DFT results

| crystal | space group | functional | volume [Å³ per atom] | experiment |
|---|---|---|---|---|
| T′-neodymium copper oxide | I4/mmm, #139 | r2SCAN+rVV10 | 14 | volume 13.45 Å³/atom (20 K, diffraction) |